Calculated properties

formula & space group & method & result & experimental value \\
\hline
Ba2CaIr4Ge4 & Cmcm & DFT (r2SCAN) & resistivity times mean free path along worst axis 93.6 ×10⁻¹⁶ Ω m² & - \\
BaSr$_2$GeI$_8$ & P2/m, #10 & r²SCAN+rVV10 & energy above hull 75 meV/atom; cohesive energy 3.32 eV/atom; density 4.32 g/cm³; formation energy with spin-orbit coupling -1.482 eV/atom & - \\
TaV$_2$Sn & P4/mmm, #123 & DFT (r2SCAN) & mean interband ε2 from 800 to 2500 nm 28 & - \\
Ta$_4$W$_3$Pt & Pmmm, #47 & DFT (r2SCAN) & states at Fermi level with spin-orbit coupling 0.52 per eV per atom; cohesive energy with spin-orbit coupling 7.48 eV/atom & - \\
RaCdOTe & P6$_3$mc, #186 & r²SCAN+rVV10 & energy above hull 0.0 meV/atom; cohesive energy 3.78 eV/atom; density 6.84 g/cm³; formation energy with spin-orbit coupling -1.686 eV/atom & - \\
Rb$_2$PbO$_3$ & Pnma, #62 & DFT (r2SCAN) & mean electron mass 0.51 electron masses & - \\
La$_6$Ge$_2$AsS$_3$ & C2/m, #12 & r²SCAN+rVV10 & electrons per atom (filled shells, La 5d) 1.9; electrons per atom (filled shells, La 4f) 0.2; band centre from the Fermi level (filled shells, La 4f) -1.95 eV; electrons per atom (filled shells, Ge 4s) 1.3; band centre from the Fermi level (filled shells, Ge 4s) -7.43 eV; electrons per atom (filled shells, Ge 4p) 3.0 & - \\
Gd$_2$HfS$_5$ & Pnma, #62 & DFT (r2SCAN) & bulk modulus 89 GPa & - \\
β-lithium metatitanate & - & hybrid DFT (HSE06) & calculated band gap 4.76 eV & - \\
NaCd$_2$CrF$_8$ & Cmmm, #65 & r²SCAN+U & mean Bader basin volume (Na) 8.4 Å³; mean Bader basin volume (Cd) 14.6 Å³; mean Bader basin volume (Cr) 7.6 Å³; mean Bader basin volume (F) 15.2 Å³ & - \\
TlAs$_2$O$_6$ & P-31m, #162 & DFT (r2SCAN) & mean Bader charge (Tl) 1.34 e; mean Bader charge (As) 2.87 e; mean Bader charge (O) -1.18 e & - \\
LiBaF$_3$ (lithium barium fluoride) & Pm-3m, #221 & hybrid DFT (HSE06) & calculated least direct gap 8.75 eV; calculated band gap with spin-orbit coupling 8.71 eV & optical gap = 10.08 eV (single crystal, VUV absorption edge) \\
ZnScInSe$_3$ & P2$_1$/m, #11 & r²SCAN+SOC & valence spin splitting 0.00 meV; valence spin splitting coefficient α 0.00 eV Å; conduction spin splitting 0.00 meV; conduction spin splitting coefficient α 0.00 eV Å & - \\
C$_3$H$_{18}$ClLaNO$_{13}$P$_3$ & Cc, #9 & r²SCAN+rVV10 & electrons per atom (filled shells, N 2p) 3.0; band centre from the valence band top (filled shells, N 2p) -6.39 eV; electrons per atom (filled shells, H 1s) 0.5; band centre from the valence band top (filled shells, H 1s) -5.61 eV; electrons per atom (filled shells, La 5d) 1.1; band centre from the valence band top (filled shells, La 5d) -3.23 eV & - \\
PbCoF$_4$ & I4$_1$/a, #88 & r²SCAN+U & distance to the next valence band of its spin 0.15 eV & - \\
TiNb$_2$O$_6$ & C2, #5 & r²SCAN+U & electrons per atom (filled shells, Ti 3d) 2.1; band centre from the Fermi level (filled shells, Ti 3d) -4.13 eV; electrons per atom (filled shells, Nb 4d) 2.6; band centre from the Fermi level (filled shells, Nb 4d) -6.23 eV; electrons per atom (filled shells, O 2p) 4.9; band centre from the Fermi level (filled shells, O 2p) -5.82 eV & - \\